Simulation summary

DFT-HSE06 predicts that the (010) surface of SrCuTaS4 (P21/m) (8.3 Å film) has an electron affinity of 3.27 eV.
r2SCAN+D3(BJ) gives a Cl dopant on a S site in orthorhombic AgBiSBr2 (#63) (site fraction 1/6) an energy of substitution of 0.27 eV.
DFT-PBEsol predicts that Hf4GaGeC2 (P-6m2) has a lowest optical phonon frequency at Γ (imaginary shown as negative) of 56.31 cm⁻¹.
DFT-HSE06 gives a Ga dopant on a Pd site in orthorhombic Pd2B (#58) (site fraction 1/16) an energy of substitution of 1.53 eV.
DFT-r2SCAN gives a (0001) slab of CrCo3 (thickness of about 8 Å, with substitution of the outermost Co by Ir) (remark: doubtful: the cells may be in different spin or electronic states, so their differences needn't come from the stated change) a net magnetic moment μ of 0.22 μ_B/atom.
mBEEF predicts that hexagonal CsVI3(10-10) (#194) (d_slab = 13.8 Å) (remark: not the ground state) has an electron affinity of 2.35 eV.
SevenNet-0 (machine-learned potential) predicts that monoclinic Sc3TeSe (#11) (remark: without LO-TO splitting) has a highest optical phonon frequency at Γ of 231 cm⁻¹.
vdW-DF-cx gives orthorhombic TiNbRu3Al(010) (#38) (d_slab = 4.3 Å) a work function φ of 4.35 eV.
DFT-HSE06 predicts that trigonal Li2MgNi3H9 (#164) has a calculated Eg of 0.00 eV.
SevenNet-l3i5 (machine-learned potential) predicts that a Sb dopant on a Se site (site 4 of 4) in monoclinic YSeF (#11) (site fraction 1/16) has an energy of substitution of 2.89 eV.
MS2 predicts that Cu2InGaSe4 (I-4) has a formation energy referenced to the I-42m phases of CuInSe2 and CuGaSe2 of -4.838 meV/atom.
DFT-HSE06 gives the (100) surface of SrRuSi3 (I4mm) (4.2 Å film) (remark: doubtful: it includes the strain energy of another functional's geometry) a surface formation energy of 1.16 J/m2.
PET-MAD-S 1.6 (machine-learned potential) gives tetragonal Ta2NbAl2 (#127) (remark: without LO-TO splitting) a highest optical phonon frequency at Γ of 504 cm⁻¹.
Measurements on NaSe (P63/mmc) find a formation enthalpy of -193.9 kJ/mol (reaction calorimetry in liquid ammonia). DFT-PBEsol gives hexagonal NaSe (#194) a formation energy from the elements of -0.80 eV atom⁻¹.
DFT-PBEsol gives tetragonal Ti3MnRh4 (#123) (remark: not the ground state) a density of states within about 0.4 eV of the Fermi energy of 0.932 states/eV per atom, a spin polarization P close to the Fermi level of -10.83 % and a maximum atom-resolved spin moment of 3.663 μB.
r2SCAN+D3(BJ)-ATM gives a Li dopant on a Si site in orthorhombic CuSiO3 (#51) (25% Li-doped) (remark: not the ground state; doubtful: the moment doesn't fit the electron count, so bands are partly filled on this k-mesh) a total spin magnetic moment of the cell of 3.912 μB and a maximum atom-resolved spin moment of 0.541 μB.
vdW-DF2 gives SrMoF6 (C2) a net magnetic moment μ of 0.25 μ_B/atom.
SG4 predicts that a neutral vacancy on the Cd sublattice in rhombohedral ordered Cd0.25Hg0.75S0.5Te0.5 (#160) (32-atom supercell, referenced to the pure elements) (remark: doubtful) has a formation enthalpy of 1.47 eV.
DFT-r2SCAN predicts that tetragonal ZrNi5Al4 (#123) has an average volume per atom of 12.6 Å³ per atom.
DFT-PBEsol gives the (100) surface of Ca2CuF8 (C2/m) (4.4 Å film) an electron affinity of 6.09 eV.
r2SCAN+rVV10 gives a sheet of Ta3Te2 (I4/mmm) (1 layer) (remark: doubtful: it includes the strain energy of another functional's geometry) a formation energy from the elements of -0.20 eV atom⁻¹.
DFT-PBEsol predicts that Zn substituting for Au (site 4 of 4) in Ba2Au5As3 (C222) (1 in 15) has a density of states within about 0.4 eV of the Fermi energy of 0.356 states/eV per atom.
DFT-PBEsol gives a neutral La vacancy in Mg5LaAg4 (P4/mmm) (40-atom cell) a density of states within about 0.4 eV of the Fermi energy of 0.398 states/eV per atom.
r2SCAN-L predicts that TiSnS2Se2 (Cm) has a density of states within about 0.4 eV of the Fermi energy of 0.217 states/eV per atom.